First-principles data

* Ti4V7ReO28 (space group R3, no. 146): DFT-r2SCAN volume per atom 15.9 Å3/atom
* MgNi2Sb (space group Fm-3m, no. 225): r2SCAN+rVV10 volume per atom 14.1 Å3/atom [experiment: volume 13.84 Å³/atom (diffraction)]
* V2Se (space group P4/nmm, no. 129): r2SCAN+rVV10 volume per atom 15.9 Å3/atom
* CuHg2BSe4 (space group I-4): r2SCAN+rVV10 volume per atom 22.1 Å3/atom
* SrLaTa2O3N3 (space group P1, no. 1): r2SCAN+rVV10 volume per atom 13.1 Å3/atom
* YBi17In6O36 (space group P1, no. 1): r2SCANh volume per atom 16.3 Å3/atom
* Pd5Al3 (space group Pbam): DFT-r2SCAN volume per atom 14.3 Å3/atom
* AcI3 (space group P63/mmc, no. 194): r2SCAN+rVV10 volume per atom 53.0 Å3/atom
* Ca23Hf4SnO32 (space group Amm2): r2SCAN0 volume per atom 14.4 Å3/atom
* HgGe2O5 (space group P-1, no. 2): DFT-r2SCAN volume per atom 11.7 Å3/atom
* Ti4C3Bi (space group P63/mmc, no. 194): DFT-r2SCAN volume per atom 12.9 Å3/atom
* TiCl (space group Fm-3m, no. 225): DFT-r2SCAN volume per atom 18.2 Å3/atom
* FeTa2S6 (space group P-31m, no. 162): DFT-r2SCAN volume per atom 20.8 Å3/atom
* Ca2VO3 (space group C2/m, no. 12): DFT-HSE06 volume per atom 12.3 Å3/atom
* TlPb2TaO6 (space group C2/m, no. 12): DFT-HSE06 volume per atom 14.2 Å3/atom
* Sc8ZrN6 (space group C2/m, no. 12): DFT-r2SCAN volume per atom 14.1 Å3/atom